We ran r2SCAN meta-GGA on scheelite-type CaMoO4 in I41/a and found that its volume is 13.0 Å³/atom. In the lab, CaMoO4 (I41/a) shows a volume of 12.99 Å³/atom (298 K, diffraction).
When Ca3PCl3 in Pm-3m is calculated with PET-OMAD-S (machine-learned potential), the volume is 25.4 Å³/atom. When it is measured, the volume is 26.22 Å³/atom (diffraction).
We ran r2SCAN meta-GGA on YScRhPd in Imm2 and found that its volume is 19.0 Å³/atom.
When MgPb$_{2}$S$_{3}$ in Immm is calculated with MACE-MPA-0 (machine-learned potential), the volume is 24.1 Å³/atom.
We ran DFT (PBEsol) on CrB-type ScGa and found that its volume is 19.4 Å³/atom. When it is measured, the volume is 19.98 Å³/atom (diffraction).
We ran DFT (PBEsol) on VAu$_{3}$ in P6$_{3}$/mmc (remark: not the ground state) and found that its volume is 16.4 Å³/atom.
When ScPtCuSn in F-43m is calculated with DFT (PBEsol), the volume is 16.7 Å³/atom.
When Zr$_{4}$TiAl$_{3}$ in Fmmm is calculated with DFT (PBEsol), the volume is 19.0 Å³/atom.
We ran MACE-MPA-0 (machine-learned potential) on K$_{2}$BeO$_{2}$ in P2$_{1}$/c and found that its volume is 17.1 Å³/atom.
We ran SevenNet-0 (machine-learned potential) on MoPd$_{3}$ in I4/mmm and found that its volume is 15.3 Å³/atom.
We ran DFT (PBEsol) on BaScSi in P4/nmm and found that its volume is 27.9 Å³/atom.
We ran r2SCAN+rVV10 on Sr2Ni2As2N in C2/m and found that its volume is 18.6 Å³/atom.